Simulation summary

Q: What does r2SCAN give for MnZnCo2Se4 (space group P-42m) (remark: doubtful: the cells may be in different spin or electronic states, so their differences needn't come from the stated change)?
A: The density is 5.013 g/cm³, the mean distance to the nearest neighbour is 2.492 Å, the lattice constant a is 5.667 Å, the lattice constant c is 5.716 Å and the mean distance from Co to its 4 nearest neighbours is 2.480 Å.

Task: estimate the PBEsol result for CdIn2SiAs4 (space group I-42m) (remark: without LO-TO splitting).
Answer: highest zone-center phonon 367 cm-1

Q: What does r²SCAN+D3(BJ) give for MgZnPb2Br8 (space group C2/m)?
A: The hole mass (harmonic mean over directions) is 0.876 m_e, the highest zone-centre vibration of the computed cell is 226.1 cm⁻¹ and the energy of mixing from MgPbBr4 and ZnPbBr4 in the P2/m structure is 0.740 meV/atom.

Q: What does PBEsol give for ferroelectric orthorhombic hafnium oxide (at 5 GPa) (remark: without LO-TO splitting)?
A: The highest zone-center phonon is 753 cm-1.
In experiments on HfO2 (monoclinic, P21/c) at ambient pressure, the highest zone-centre phonon is 774 cm⁻¹ (highest Raman-active mode, Raman spectroscopy).

Task: estimate the r2SCAN result for WO3 (space group P-421m) (-2.25% biaxial strain in the (100) plane) (remark: doubtful: two programs disagree under PBEsol).
Answer: mean in-plane stress, positive in tension -2.178 GPa

Q: What does HSE06 give for Sn3C (space group Imm2)?
A: The formation energy is 0.59 eV/atom.

Task: estimate the r2SCAN result for Hf2WAl3 (space group R-3m).
Answer: volume 17.4 Å³/atom

Task: estimate the SevenNet-0 (machine-learned potential) result for AgCuSi (space group P-6m2) (remark: doubtful: it relaxed to a cell whose proportions differ from the given one's by over 8%; without LO-TO splitting).
Answer: highest zone-center phonon 284 cm-1

Q: What does PBEsol give for WRh5Al4 (space group P4/mmm)?
A: The volume is 13.4 Å³/atom.

Q: What does LDA give for MgTiCuZn (space group F-43m) (+3% (110) biaxial strain, out-of-plane dimension fixed)?
A: The computed band gap is 0.00 eV.

Task: estimate the PET-OMat-S (machine-learned potential) result for Mg2Zn2SeTe3 (space group P-4m2) (under +1.5% shear between [100] and [001]).
Answer: energy relative to the unstrained cell 0.466 meV/atom and shear stress 0.326 GPa

Task: estimate the HSE06 result for Ga2N (space group P6_3mc).
Answer: computed band gap 0.00 eV

Task: estimate the RS-DDH result for InGaO3 (space group Cmc2_1) (-1.5% [100] uniaxial strain).
Answer: computed smallest direct gap 4.234 eV
In the lab, unstrained InGaO3 (β-Ga2O3 type, C2/m) shows a band gap of 3.3 eV (approximate).

Task: estimate the MACE-MPA-0 (machine-learned potential) result for CuPt3Al8 (space group Pm-3m).
Answer: volume 17.1 Å³/atom

Task: estimate the r2SCAN result for HfPtPd2 (space group I4/mmm).
Answer: resistivity from phonons at 300 K (in the basal plane) 13.43 μΩ cm, resistivity from phonons at 300 K (along c) 8.043 μΩ cm, electron-phonon coupling constant λ 0.179 and electrons' mean free path at 300 K 16.22 nm

Task: estimate the r²SCAN+SOC result for MgZr3N (space group Pmmm) (-1.2% (100) biaxial strain).
Answer: volume 18.8 Å³/atom

Task: estimate the PBEsol result for Hg3CdSe2Te2 (space group R3m) (on the lattice of Hg3ZnSe2Te2) (remark: without LO-TO splitting).
Answer: highest zone-center phonon 179 cm-1

Task: estimate the LDA result for PbNb2GaSb2 (space group P-4m2).
Answer: formation energy -0.16 eV/atom

Q: What does PET-OMAD-S (machine-learned potential) give for La4O (space group Pm-3m)?
A: The shear modulus (Hill average) is 20.77 GPa, the Young's modulus (Hill average) is 56.42 GPa, the elastic constant C11 is 112.3 GPa, the elastic constant C12 is 43.24 GPa, the elastic constant C44 is 14.59 GPa and the Poisson's ratio (Hill average) is 0.358.

Task: estimate the optB88-vdW result for Sn3SiGe4 (space group Amm2) (-0.5% (100) biaxial strain).
Answer: density of states within about 0.2 eV of the Fermi level 0.080 states/eV per atom

Task: estimate the rVV10 result for LiScNiSi (space group F-43m).
Answer: volume 13.4 Å³/atom

Task: estimate the HSEsol result for InGa3Al3As7 (space group R3m).
Answer: computed band gap 1.00 eV

Q: What does HISS give for Ag3AsSe4 (space group P-43m) (-1.6% biaxial strain in the (111) plane)?
A: The energy relative to the unstrained cell is 2.791 meV/atom and the mean in-plane stress, positive in tension is -1.067 GPa.

Q: What does SG4 give for RhSi2 (space group Fm-3m)?
A: The density of states within about 0.4 eV of the Fermi level is 0.325 states/eV per atom.

Q: What does LC-ωPBE give for Mg2STe (space group R-3m)?
A: The computed smallest direct gap is 6.550 eV.

Q: What does HSE06 give for Nb4B2SnSe (space group P-6m2) (fixed Nb4B2SnS cell)?
A: The lowest optical phonon at the zone centre (negative if imaginary) is 100.5 cm⁻¹.

Q: What does MEAM (force field) give for fcc iridium (space group Fm-3m) (+0.8% [110] uniaxial strain)?
A: The volume is 14.2 Å³/atom.
Measurements on unstrained Ir (Fm-3m) find a volume of 14.15 Å³/atom (diffraction).

Q: What does HSE06+BSE give for KRb3Cl4F4 (space group Amm2)?
A: The binding energy of the lowest direct exciton is 3.238 eV and the energy of the lowest bright exciton is 3.871 eV.

Q: What does HSE06 give for Rb2Ga2SiGe (space group P-6m2) (+2% (0001) biaxial strain)?
A: The computed band gap is 0.61 eV.

Q: What does LDA give for La3CoAl3Si2 (space group P-62m)?
A: The computed band gap is 0.00 eV.

Q: What does r²SCAN+rVV10 give for Cu5InP (space group P4/mmm)?
A: The formation energy is -0.04 eV/atom.

Q: What does rev-vdW-DF2 give for B2 rhodium aluminide (-3% (110) biaxial strain)?
A: The computed band gap is 0.00 eV.